Calculated properties

| crystal | space group | system | theory | remark | result | measured |
|---|---|---|---|---|---|---|
| NbRuCo4 | F-43m | +1.5% biaxial strain in the (111) plane | DFT-LDA | doubtful | E_MCA (positive: easy axis, negative: easy plane) 0.010 meV per atom; magnetocrystalline anisotropy energy density (positive for an easy axis) 0.133 MJ/m³; orbital moment m_orb of the most strongly magnetic element 0.061 μ_B; strain energy E_s 7.070 meV per atom; average in-plane stress (σ_xx + σ_yy)/2 (tensile > 0) 6.375 GPa | - |
| Hf4Si2AsS | P-6m2, #187 | - | MS-PBEl | - | near-Fermi-level density of states (DOS, window half-width ≈ 0.2 eV) 0.331 states/eV per atom | - |
| HgZn3S4 | R3m, #160 | - | GGA-PBEsol | - | enthalpy of formation -0.6 eV atom⁻¹ | - |
| CaAgF4 | I4/mcm, #140 | - | GGA-PBEsol | - | enthalpy of formation -2.5 eV atom⁻¹ | - |
| copper aluminium disulphide (CuAlS2) | Pmn21, #31 | - | DFT-LDA | - | strong-absorption edge at α = 10 × 10⁴ cm⁻¹ 2.370 eV; reflectance (589 nm) 27.45 %; refractive index at a wavelength of 589 nm 3.160; k at 589 nm 0.341; refractive index at a wavelength of 193 nm 2.616 | CuAlS2 (chalcopyrite, I-42d): refractive index = 2.4 |
| MnSnNi6 | P4/mmm, #123 | - | r²SCAN | - | near-Fermi-level density of states (DOS, window half-width ≈ 0.4 eV) 0.657 states/eV per atom; spin polarization around the Fermi energy -25.40 %; highest spin magnetic moment among all atomic sites 3.633 μ_B | - |
| GaVO4 | Cmcm | +0.75% uniaxial strain along [100] | HSE | - | V/N 12 A^3/atom | - |
| N | C2221 | at 2 GPa | MS1 | - | strong-absorption edge at α = 10 × 10⁴ cm⁻¹ 8.502 eV; reflectance (589 nm) 3.628 %; refractive index at a wavelength of 589 nm 1.471; k at 589 nm 0.000; refractive index at a wavelength of 193 nm 1.628; k at 193 nm 0.000 | N2 (solid) at ambient pressure: refractive index = 1.22 (at 488 nm, 60 K) |
| Pd3Au4 | Immm | - | EAM (force field) | - | B_0 175 GPa | - |
| Sb4TeSe3Cl4 | P3m1, #156 | -2.4% biaxial strain in the (0001) plane, other dimensions held | DFT-LDA | - | conduction-band effective mass 0.18 m₀ | - |
| BaScCuS3 | Cmcm, #63 | - | HSE | - | calculated band gap E_g 1.8 eV | optical gap = 2.06 eV (at an unstated temperature, by diffuse reflectance, on a powder) |
| KLaSn2O6 | P4/mmm | - | HSE | - | calculated direct band gap 3.739 eV | - |